| compound | symmetry | system | measured | method | remark | result |
|---|---|---|---|---|---|---|
| Heusler MnCo2Sb | - | (1 1 0) surface, 8.4 Å slab | - | r2SCAN+rVV10 | - | density of states within about 0.2 eV of the Fermi level 0.493 states/eV per atom; spin polarisation near the Fermi level -0.76 %; largest spin moment on one atom 3.866 μB |
| Pt3Se4S2 | R3, #146 | S_Se (q = 0) (site 1 of 2), simulation box of 36 atoms | - | DFT (PBE) | - | density of states within about 0.4 eV of the Fermi level 0.202 states/eV per atom |
| Sn2S3Se | C2/m | sheet, 1 layer | - | r2SCAN+D3(BJ) | - | ionization potential 6.50 eV |
| YAl3P3N | Cm | - | - | MACE-MPA-0 (machine-learned potential) | - | energy of formation -0.87 eV per atom |
| InGa4As5 | R3m, #160 | (11-20) surface, 6.1 Å slab | - | DFT (LDA) | - | electron affinity 4.83 eV |
| Y3ScB8 | P6/mmm, #191 | - | - | MACE-MPA-0 (machine-learned potential) | - | shear modulus (Hill average) 140.7 GPa; Young's modulus (Hill average) 329.6 GPa; elastic constant C11 390.2 GPa; elastic constant C12 59.38 GPa; elastic constant C13 75.39 GPa; elastic constant C33 309.9 GPa |
| Ca2ZrTiO6 | I4/m | - | - | DFT (PBE) | doubtful | hole mass (harmonic mean over directions) 0.752 m_e |
| Ga2S2Te | I4_1md, #109 | V_Ga (q = 0), 30-atom simulation cell, with respect to the elemental phases | - | BLYP | doubtful: it includes the strain energy of another functional's geometry | defect formation energy 2.70 eV |
| NaLiSiH6 | F-43m | (110) surface, 5.0 Å film | - | HSE06@PBE | - | ionization potential 5.64 eV |
| Li3Ag3Sn2 | Pmm2, #25 | V_Sn (q = 0) (site 1 of 2), -1% biaxial strain in the (001) plane of the ordered structure, 32-atom supercell | - | DFT (PBEsol) | - | density of states within about 0.4 eV of the Fermi level 0.287 states/eV per atom |
| WC-type MoC | - | (11-20) surface, 10.2 Å slab | - | DFT (PBE) | - | mean distance to the nearest neighbour 2.137 Å; distance between the film's outermost nuclei 8.562 Å; shortest distance between two atoms 2.032 Å |
| InGaAu2S6 | P1, #1 | - | - | PET-MAD-S 1.6 (machine-learned potential) | - | energy of formation -0.37 eV per atom |
| Pb2Sn4Se3Te3 | P2/m, #10 | (1 1 0) surface, 11.3 Å slab | - | DFT (PBEsol) | - | mean distance to the nearest neighbour 2.874 Å; distance between the film's outermost nuclei 10.27 Å; shortest distance between two atoms 2.696 Å |
| ZnGeN2 | R3m, #160 | O_N (next to 1 Ge and 3 Zn), at a (0001) biaxial strain of -0.8% (ordered structure's axes), site fraction 1/14 | - | SevenNet-l3i5 (machine-learned potential) | - | substitution energy -2.70 eV |
| SnPb2SeTe2 | P-3m1, #164 | (11-20) surface, 4.4 Å slab | - | DFT (PBEsol) | - | ionization potential 4.57 eV |
| Ga2AlAs3 | P3m1 | - | - | PET-MAD-S 1.6 (machine-learned potential) | - | volume 22.8 Å³ per atom |
| MgZn3Si4N8 | P1 | - | - | DFT (PBE) | - | hole mass (harmonic mean over directions) 1.138 m_e; energy of mixing from ZnSiN2 and MgSiN2 in the Pna21 structure -1.903 meV/atom |
| Pd | Fm-3m | (110) surface, 8.2 Å film | - | DFT (LDA) | doubtful: the average over energy may be far from the value at the Fermi level itself, and can even change the other way | density of states within about 0.2 eV of the Fermi level 2.239 states/eV per atom |
| PdZnAl | F-43m, #216 | (1 1 0) surface, 8.3 Å slab | - | DFT (PBEsol) | - | surface energy 1.19 J/m² |
| WSeS | - | two-dimensional structure | - | DFT (r2SCAN) | doubtful | ionization potential 5.71 eV |
| B1 LuN | - | - | formation enthalpy -72.2 kcal/mol (NaCl type) | PBE+D3(BJ) | - | energy of formation -2.07 eV per atom |
| SiGeO4 | P21 | (100) surface, 4.4 Å film | - | PET-OMat-S (machine-learned potential) | - | surface energy 0.45 J/m² |
| BiSbBr6 | R3, #146 | - | - | PBE+D3(BJ) | - | static permittivity 13.5 |
| HfTiN2 | P4/mmm, #123 | (1 1 0) surface, 6.6 Å slab | - | DFT (PBE) | - | density of states within about 0.2 eV of the Fermi level 0.404 states/eV per atom |
| K5Cl3Br2 | C2/m, #12 | - | - | PET-MAD-S 1.6 (machine-learned potential) | - | energy of formation -2.19 eV per atom |
| rock salt GaN | - | - | GaN (P63mc): density 6.095 g/cm³ | DFT (PBEsol) | - | lattice constant a 4.222 Å; density 7.390 g/cm³; mean distance to the nearest neighbour 2.111 Å; mean distance from Ga to its 6 nearest neighbours 2.111 Å |
| Ga3AlP3As | P3m1, #156 | V_Ga (q = 0) (next to 3 As and 1 P), 32-atom simulation cell, with respect to the elemental phases | - | MACE-MPA-0 (machine-learned potential) | - | defect formation energy 2.73 eV |
| Sc2InAl2N5 | R-3m | - | - | MACE-MPA-0+D3(BJ) (machine-learned potential) | - | energy of formation -1.28 eV per atom |
| LiBaBi | P-6m2, #187 | (11-20) surface, 4.9 Å slab | - | PBE+rVV10L | doubtful | work function 2.14 eV |
| galena (PbS) | - | - | volume 25.98 Å³/atom (200 K, diffraction) | PET-OMat-S (machine-learned potential) | - | volume 27.0 Å³ per atom |
| W2MoGe2Si4 | Imm2, #44 | V_Si (q = 0) (next to 4 Ge, 1 Mo, 1 Si and 4 W), simulation box of 27 atoms | - | DFT (PBE) | - | density of states within about 0.4 eV of the Fermi level 0.367 states/eV per atom |
| Ge3Si3N8 | R-3m, #166 | Ge_Si (q = 0) (6-fold site), simulation box of 28 atoms | - | PW91 | - | computed widest gap near the Fermi level 1.735 eV; computed gap between filled and empty levels 1.735 eV |